crystal	symmetry	case	functional	remark	result	measured
Rb2In2PbSn	P4mm	-	DFT-PBEsol	-	bulk modulus K 19 GPa	-
ordered Sc2In0.5Al0.5	P-6m2	-	WC	doubtful: it includes the strain energy of another functional's geometry	E_f -0.38 eV atom⁻¹	-
CuSeO3	P-1	-	r²SCAN+D3(BJ)	not the ground state	maximum local spin moment 0.668 μ_B	CuSeO3 (monoclinic, P21/c): ordered moment 0.73 μB (for Cu, 1.5 K, neutron diffraction)
MoFe2ScN	P4/mmm	lattice fixed to that of MoFe2GaN	DFT-r2SCAN	-	lowest optical-branch frequency at the BZ center (negative for an imaginary mode) 166.6 1/cm	-
Sc4In2C	I4/mmm	-	DFT-HSE06	-	average DOS within approximately ±0.2 eV of the Fermi level 0.557 states/eV per atom	-
MnFe2Hf3Sb6	P-31m	-	DFT-PBEsol	-	E_f -0.25 eV atom⁻¹	-
SnAg4In3	P-6m2	-	MS-B86bl	doubtful: it includes the strain energy of another functional's geometry	E_f 0.05 eV atom⁻¹	-
ZrSSe	P21/m	-1.5% biaxial strain in the (100) plane	GW (G0W0 from PBE)	-	theoretical lowest direct bandgap 1.291 eV	-
K2GaH5	P4/mmm	-	DFT-HSE06	-	lowest optical-branch frequency at the BZ center (negative for an imaginary mode) -51.84 1/cm	-
ZrGeSiN4	Imma	-	DFT-PBEsol	doubtful	directional harmonic mean hole mass ⟨1/mh*⟩⁻¹ 0.712 m0	-
NaBZrO4	I-4	-	DFT-PBEsol	-	lowest optical-branch frequency at the BZ center (negative for an imaginary mode) 113.5 1/cm	-
Na3BiS4	I-43m	-	DFT (LDA)	-	atomic volume 21.8 Å³/atom	-
LaAgAu2	I4/mmm	lattice fixed to that of LaRhAu2	vdW-DF-C09	-	theoretical energy band gap 0.00 eV	-
Ni2GeO6	C2/m	-	rVV10	-	atomic volume 10.5 Å³/atom	-
Co4ZrTaSi4	Cmmm	-0.8% biaxial strain in the (001) plane	DFT-r2SCAN	-	maximum first-shell Ta–neighbour separation r_max 2.997 Å; lattice strain perpendicular to the (001) planes 0.468 %	-
Hf2TiGeC4	P3m1	-	SCAN+rVV10	-	E_f -0.17 eV atom⁻¹	-
Al8P4As3Sb	P3m1	uniaxial strain ε = -0.75% along [11-20]	DFT-r2SCAN	without LO-TO splitting	highest Γ-point phonon frequency 467 1/cm	-
SrMgCu2Hg2	P-3m1	-	DFT (LDA)	without LO-TO splitting	highest Γ-point phonon frequency 240 1/cm	-
Ag3BiTe4	I4/mmm	-	PET-OMat-S (machine-learned potential)	-	bulk modulus K 52 GPa	-
BaLaAg2Sb2	P-3m1	-	DFT-PBEsol	-	E_f -0.78 eV atom⁻¹	-
PbSn4SeTe4	I4mm	+2% biaxial strain in the (100) plane	DFT-PBEsol	-	lowest optical-branch frequency at the BZ center (negative for an imaginary mode) -68.24 1/cm	-
AlB2N3	P-4m2	+1.5% equibiaxial strain in (001)	DFT-PBEsol	-	lowest optical-branch frequency at the BZ center (negative for an imaginary mode) 197.6 1/cm; Tr(κL)/3 at 300 K 114.7 W/m·K; lattice thermal conductivity κ⊥ (normal to c) at 300 K 147.6 W/m·K; phonon thermal conductivity along the c-axis at 300 K 48.88 W/m·K; κl,avg (300 K, no isotope scattering) 123.1 W/m·K	-
CaZn2Al2Se6	P1	-	DFT-r2SCAN	-	directional harmonic mean hole mass ⟨1/mh*⟩⁻¹ 1.143 m0	-
rock-salt ZnO	Fm-3m	-	DFT-r2SCAN	-	static relative permittivity 24.3	ZnO (P63mc): static permittivity 8.84 (compressional-mode transducer orientation)